According to r²SCAN, Gd3Pd4Si4 [Immm] has a V/N of 19 Å^3/atom. At the r2SCAN+U level, Sm2MnTiO6 [P21/c, no. 14] shows a V/N of 12 Å^3/atom. Experiment gives it a volume of 12.14 Å³/atom (diffraction). At the r²SCAN level, Sr7In3N2 [Cmmm, no. 65] shows a V/N of 30 Å^3/atom. At the HSE06+D3 level, anti-PbCl2-type Cs2Se shows a V/N of 41 Å^3/atom. At the HSE level, AgCdAlTe3 [C222, no. 21] shows a V/N of 32 Å^3/atom. At the r²SCAN level, MnPdGe [P-62m] shows a V/N of 15 Å^3/atom. In experiments on it, the volume is 15.17 Å³/atom (diffraction). At the r²SCAN level, La3P2Te [C2/m, no. 12] shows a V/N of 30 Å^3/atom. According to r2SCAN+rVV10, perovskite CaTiO3 [Pnma, no. 62] has a V/N of 11 Å^3/atom. In experiments on it, the volume is 11.18 Å³/atom (diffraction). According to HSE, CuGaSeS [Cc, no. 9] has a V/N of 20 Å^3/atom. According to r²SCAN, Sc4Pd2In5 [P2/m, no. 10] has a V/N of 21 Å^3/atom. At the r2SCAN+rVV10 level, PdSO4 [C2/c, no. 15] shows a V/N of 13 Å^3/atom. According to HSE, KMgP [P4/nmm, no. 129] has a V/N of 25 Å^3/atom. According to optB86b-vdW, GeSbTe3 [R3m, no. 160] has a V/N of 30 Å^3/atom. According to GGA-PBEsol, hexagonal WN [P-6m2, no. 187] has a V/N of 10 Å^3/atom. In experiments on it, the volume is 10.23 Å³/atom (diffraction). According to r²SCAN, Ag2GeS3 [P21/c, no. 14] has a V/N of 23 Å^3/atom. When Ag2GeS3 (Cmc21) is measured, the volume is 22.06 Å³/atom (diffraction). According to r2SCAN+rVV10, Ba2Ca2P2O [I4/mmm, no. 139] has a V/N of 25 Å^3/atom. According to r2SCAN+rVV10, TlPO4 [Cmcm, no. 63] has a V/N of 13 Å^3/atom. Experimentally, TlPO4 (Cmcm) has a volume of 12.73 Å³/atom (diffraction). According to r²SCAN, Pd6Au3In [P21/m, no. 11] has a V/N of 16 Å^3/atom. According to r²SCAN, Mn2FeGe [F-43m, no. 216] has a V/N of 13 Å^3/atom. According to r²SCAN, Zn3Al2Te6 [C2, no. 5] has a V/N of 30 Å^3/atom. At the r²SCAN level, Ca2RhZn6 [R-3m] shows a V/N of 18 Å^3/atom. According to r2SCAN+rVV10, AgTe5 [Cmcm, no. 63] has a V/N of 29 Å^3/atom. At the r²SCAN level, CsCl-type CaHg shows a V/N of 26 Å^3/atom. According to r²SCAN, Fe4Ir [I4/m] has a V/N of 12 Å^3/atom. At the HSE level, Pb7TiO16 [Immm, no. 71] shows a V/N of 13 Å^3/atom. At the r²SCAN level, ZrIn3 [I4/mmm, no. 139] shows a V/N of 22 Å^3/atom. According to r²SCAN, TaNbCu2Al2 [Amm2] has a V/N of 14 Å^3/atom. According to r²SCAN, Hf3NiO [Cmcm, no. 63] has a V/N of 15 Å^3/atom. According to r2SCAN+U, Li2MnTi3O8 [P31c, no. 159] has a V/N of 11 Å^3/atom. According to r2SCAN+rVV10, Pt2InTe3 [P-3m1, no. 164] has a V/N of 25 Å^3/atom. At the r2SCAN+rVV10 level, SrSn3Te4 [Pm-3m, no. 221] shows a V/N of 33 Å^3/atom. According to LDA, Pd4AuBi [C2/m, no. 12] has a V/N of 16 Å^3/atom.